First-principles data

formula, symmetry, measured, functional, volume per atom [Å³/atom]
monoclinic copper(II) sulphide (CuS), C2/c, CuS (P63/mmc): volume = 17.04 Å³/atom (diffraction), PET-MAD-S 1.6 (machine-learned potential), 16.3
monoclinic Nb4Ta, C2/m, -, HSE, 17.9
tetragonal Mn4Si7, P-4c2, volume = 12.12 Å³/atom (diffraction), GGA-PBEsol, 11.6
orthorhombic CdHgMgS3, C2221, -, GGA-PBEsol, 24.2